* trigonal HfTiSi2C4 (P3m1, No. 156), +1.5% biaxial strain in the (0001) plane: vdW-DF-cx cell volume per atom 13 Å³ per atom
* trigonal Fe5NiTe6 (P-3m1, No. 164): PET-OMat-S (machine-learned potential) (remark: without LO-TO splitting) maximum zone-center phonon frequency (no LO-TO splitting) 213 cm⁻¹
* tetragonal Sb2S2Te (I4_1md, No. 109), on the lattice of Ga2S2Te: WC theoretical E_g 0.0 eV
* orthorhombic Si8CGe7 (Amm2, No. 38), +2% uniaxial strain along [100], other dimensions held: DFT-PBE theoretical E_g 0.0 eV
* hexagonal La2SSe2 (P-6m2, No. 187), -0.5% biaxial strain in the (10-10) plane: GW (G0W0@PBE) theoretical minimum direct band gap 2.468 eV
* ZrPtSe3Te, free-standing 2D crystal, -2% biaxial strain in its plane: DFT-PBEsol (remark: doubtful) electron work function 4.5 eV
* tetragonal Cu2Co2AsSb (P4mm, No. 99), +0.75% uniaxial strain along [110]: DFT-PBE magnetic moment 0.1 Bohr magnetons per atom
* hexagonal WMoS2Te2 (P-6m2, No. 187), +0.8% biaxial strain in the (10-10) plane: rev-vdW-DF2 unit cell dimension c 13.36 Å, volumetric mass density 7.620 g/cc, average nearest-neighbor distance 2.583 Å, shortest bond length from Mo to its first coordination sphere 2.454 Å, longest Mo–X distance (X = first-shell neighbor) 2.463 Å, strain along the (10-10) plane normal -0.293 %
* Na2CO3 (C2/m): DFT-PBE orientationally averaged electronic relative permittivity ε_r,∞ 2.325, n_avg (long-wavelength limit, mean over directions) 1.525; vs expt.: refractive index 1.535 (powder)
* rhombohedral MgSnS3 (R3m, No. 160), on the lattice of MnSnS3: rev-vdW-DF2 DOS within ~0.2 eV of E_F 0.366 states/eV per atom
* BaSrTi2O6 (Amm2), on the lattice of BaCaTi2O6: RPBE (remark: doubtful) direction-averaged hole mass m_h (harmonic mean) 1.520 m_e
* hexagonal ordered Ta0.5Nb0.5C (P-6m2, No. 187), at 5 GPa, started as P3m1: DFT (LDA) DOS within ~0.2 eV of E_F 0.434 states/eV per atom, mean Fermi speed 6.060 10⁵ m/s, H − H(P-6m2) 2.43 meV/atom
* rhombohedral ZrSi4C5 (R3m, No. 160): DFT-PBE electron band mass 0.33 m_e
* rhombohedral Zn2SnGeO6 (R3, No. 146), -2.4% biaxial strain in the (0001) plane: DFT (LDA) mean in-plane stress σ_∥ (positive = tensile) -10.75 GPa
* monoclinic Co2PdNiGe4 (Pm, No. 6), +0.75% biaxial strain in the (001) plane: DFT-PBEsol cell volume per atom 14 Å³ per atom
* WMoSe4 (P-6m2): HSE03 theoretical E_g 1.1 eV; vs expt.: Mo0.5W0.5Se2 (monolayer, P63/mmc): optical gap 1.57 eV (monolayer, 300 K, photoluminescence)
* orthorhombic Sb2SSeI2 (Pmn2_1, No. 31), -3% biaxial strain in the (001) plane: PBEsol+D3(BJ) electron band mass 0.26 m_e
* trigonal PtNiGe3 (P3m1, No. 156): SCAN (remark: doubtful: it includes the strain energy of another functional's geometry) heat of formation -0.2 eV/atom
* orthorhombic Sm2CoNi2Ga9 (Cmcm, No. 63): DFT-PBE heat of formation -0.5 eV/atom
* monoclinic Sr2HfZrO6 (P2_1/c, No. 14), +1.6% biaxial strain in the (001) plane: DFT-r2SCAN cell volume per atom 14 Å³ per atom
* Ge8Si7C (Cm): PET-OMat-S (machine-learned potential) Debye temperature derived from elastic moduli 435.1 K
* cubic BaPbO3 (Pm-3m): vdW-DF heat of formation -1.9 eV/atom
* Ag4VFe3O8 (P1): PBE+U cell volume per atom 13 Å³ per atom
* cubic ordered Si0.625Ge0.375 (P-43m, No. 215), at 1 GPa: GW (G0W0@PBE) theoretical E_g 0.9 eV